DFT results

* Cu₂STe in P3m1: r²SCAN formation energy from the elements -0.1 eV/atom
* TiGeO₄ in Cmmm, under an applied pressure of 5 GPa: MACE-MPA-0 (machine-learned potential) atomic volume 10 A^3/atom
* Al₂SeS in P6̄m2: r²SCAN+D3(BJ) harmonic average of the effective mass of holes over crystal directions 0.536 m0
* Nb2CuAl in Pmmm, +2% biaxial strain in the (001) plane, other dimensions held: r²SCAN minimum optical phonon frequency ω_min at the Γ point (imaginary modes negative) 104.3 cm⁻¹
* PtNi₂ in I4/mmm: LDA N(E) within ~0.2 eV of E_F 1.713 states/eV per atom, average electron speed at the Fermi level 2.705 10⁵ m/s, spin polarisation near the Fermi level -67.02 %, maximum site-projected spin moment 0.703 μB
* Pb₃S₂Se in P2/m: PET-OMat-S (machine-learned potential) minimum optical phonon frequency ω_min at the Γ point (imaginary modes negative) -26.97 cm⁻¹
* zinc-blende SiC: PBE isotropic shear modulus μ (Hill approximation) 186.9 GPa, E_Hill 433.6 GPa, C11 383.4 GPa, C12 126.8 GPa, C44 240.6 GPa [lab value: shear modulus 186 GPa (β), Young's modulus 430 GPa (β, cubic), C11 395 GPa (3C, single crystal), C12 142 GPa (cubic), C44 236 GPa]
* Tl₂ClBr in Fd3̄m: PBEsol harmonic average of the effective mass of holes over crystal directions 0.366 m0, configurational energy (R3̄m ordering taken as zero) 0.010 meV per atom
* BaPbTi₂O₆ in Pmm2, (010) biaxial strain, ε = -1.6%: PBEsol maximum first-shell bond length around lead 2.781 angstrom, out-of-plane strain normal to (010) 1.107 %
* Na₃CuI₄ in P4̄3m: MACE-MPA-0 (machine-learned potential) bulk modulus B_0 16 GPa
* Mn₄Ni₃Pd in Im3̄m, under an applied pressure of 4 GPa: PBE N(E) within ~0.4 eV of E_F 0.704 states/eV per atom, maximum site-projected spin moment 3.756 μB
* FeCoAs₂O₈ in C2: r²SCAN total magnetic moment per atom 0.0 μB/atom
* K₂SeBr₆ in Fm3̄m: GLLB-SC (remark: doubtful) harmonic average of the effective mass of holes over crystal directions 1.875 m0
* MoS₂, isolated sheet, uniaxial strain of +1.6% in the sheet plane, transverse to the shortest primitive vector, no Poisson relaxation: GFN1-xTB (tight binding) (remark: without LO-TO splitting) ω_max(Γ) 405 cm⁻¹
* 4H-CdI2 in P63mc: GW (G0W0 from PBEsol) calculated bandgap 3.3 eV [lab value: band gap 3.47 eV (an indirect gap, at an unstated temperature, from the absorption edge)]
* GeSi₆ in R3m, (0001) biaxial strain, ε = +2%: LDA harmonic average of the effective mass of holes over crystal directions 0.199 m0, energy difference ΔE with respect to the unstrained lattice 10.59 meV per atom, avg. in-plane stress (+ = tension) 4.060 GPa
* MoC in P6₃/mmc, constrained to the MoN lattice: LDA N(E) within ~0.2 eV of E_F 0.367 states/eV per atom, average electron speed at the Fermi level 3.963 10⁵ m/s
* anatase TiO2 in I41/amd, -2.25% uniaxial strain along [001], other dimensions held: Buckingham (force field) minimum optical phonon frequency ω_min at the Γ point (imaginary modes negative) 229.5 cm⁻¹
* SrTi₂HfO₆ in R32: HSE06 total magnetic moment per atom 0.2 μB/atom
* Sn₂BiTaO₆ in Pmm2: r²SCAN+rVV10 average electron effective mass 0.64 m0
* MoB in I4₁/amd, (110) biaxial strain, ε = -2.4%: LDA unit-cell parameter a 3.074 angstrom, unit cell dimension c 16.43 angstrom, density 9.143 g/cm³, mean nearest-neighbour distance 2.037 angstrom, smallest first-neighbour distance of boron 1.832 angstrom, maximum first-shell bond length around boron 1.832 angstrom [lab value: unstrained MoB (tetragonal, I41/amd): a = 3.1, c = 16.97 Å; unstrained MoB (α, tetragonal, I41/amd): density 8.77 g/cm³ (theoretical density)]
* Ge2STe in Cm: PBEsol average electron effective mass 0.16 m0
* hexagonal ZnTe in P6₃mc: MACE-MPA-0 (machine-learned potential) bulk modulus B_0 47 GPa [lab value: ZnTe (F-43m): bulk modulus 51 GPa]
* TiMo in Cmme: PET-MAD-S 1.6 (machine-learned potential) atomic volume 16 A^3/atom
* Y₂GeSiO₇ in Pm: TPSS (remark: doubtful: it includes the strain energy of another functional's geometry) formation energy from the elements -3.0 eV/atom
* BaPtSb in P-6m2: r²SCAN formation energy from the elements -1.1 eV/atom
* AlCu in P6̄m2: r²SCAN formation energy from the elements -0.1 eV/atom [lab value: AlCu (η2, C2/m): formation enthalpy -39.9 kJ/mol]
* AuCu₃Sn₄ in P2/m: PBE formation energy from the elements 0.0 eV/atom
* Sn₄S₇Se in P3m1: r²SCAN+D3(BJ) average electron effective mass 0.36 m0
* PbSc₂ZrO₆ in I4̄2m: SevenNet-l3i5 (machine-learned potential) atomic volume 13 A^3/atom
* LuYAl₂O₆ in Fm3̄m: PBEsol calculated direct band gap 2.929 eV
* Cs2PbSnIBr5 in Pmmm: PBEsol unit-cell parameter a 5.802 angstrom, lattice constant b 6.047 angstrom, unit cell dimension c 11.62 angstrom, density 4.555 g/cm³, mean nearest-neighbour distance 3.133 angstrom